First-principles data

formula, symmetry, case, theory, mean atomic volume [Å3/atom], measured
Cd3In2SiO8, "Cm, No. 8", -, MACE-MPA-0 (machine-learned potential), 13.6, -
Ba2ZrTiO6, Pmm2, -, SevenNet-0+D3(BJ) (machine-learned potential), 14.0, -
WTiO4, Cmmm, +3% uniaxial strain along [010], PBE, 11.3, -
yttrium nickel borocarbide (YNi2B2C), "I4/mmm, No. 139", under uniaxial strain of -2% in the [001] direction, PBE, 10.8, -
ZrSiS4, "R-3m, No. 166", -, PBEsol, 17.2, -
rock-salt CaS, Fm-3m, -, PBEsol, 22.3, volume 23.03 Å³/atom (diffraction)
WReSe4, "Pm, No. 6", -, optB88-vdW, 21.9, -
RhAl, P3m1, -, MACE-MPA-0 (machine-learned potential), 14.6, -
alpha-iron(III) oxide, -, "AFM, alternating (10-10) planes", vdW-DF-cx, 9.8, Fe2O3 (R-3c): volume 10.06 Å³/atom (diffraction)
SnSSe, "C2, No. 5", atomic ordering with I212121 symmetry, PBEsol, 29.0, -
Heusler MgNi2In, "Fm-3m, No. 225", -0.75% isotropic strain within the (001) plane, MACE-MPA-0 (machine-learned potential), 14.8, -
InGaTeSe, P2/m, -, r2SCAN, 25.8, -
LuCu4Al8, "I4/mmm, No. 139", -, PET-MAD-S 1.6 (machine-learned potential), 14.7, -
Ta4CN, "P31m, No. 157", -0.5% isotropic strain within the (0001) plane, PBEsol, 13.2, -
ordered Ga0.5Al0.5Sb, "P-4m2, No. 115", -, LDA, 28.1, -
Ti2HfCN2, "Immm, No. 71", under an applied pressure of 12 GPa, PET-OMAD-S (machine-learned potential), 9.8, -
BaSrTa2O6, P4/mmm, -, TPSS, 13.6, -
rocksalt aluminum arsenide, "Fm-3m, No. 225", -, RPBE, 19.1, AlAs (F-43m): volume 22.67 Å³/atom (diffraction)
orthorhombic tungsten diphosphide, -, under uniaxial strain of -1% in the [010] direction, PET-MAD-S 1.6 (machine-learned potential), 14.7, unstrained WP2 (Cmc21): volume 14.64 Å³/atom (diffraction)
Co3PtSi8, "Cmmm, No. 65", -, GFN1-xTB (tight binding), 14.6, -
WMn, Cmmm, -, LDA, 13.1, -
Pd5NiTe6, P-3m1, -, PBE, 21.5, -
PdPtNi6, P4/mmm, -, EAM (force field), 11.7, -
wurtzite ZnSe, P63mc, +1.5% biaxial strain in the (0001) plane, PET-MAD-S 1.6 (machine-learned potential), 23.3, unstrained ZnSe (P63mc): volume 22.39 Å³/atom (diffraction)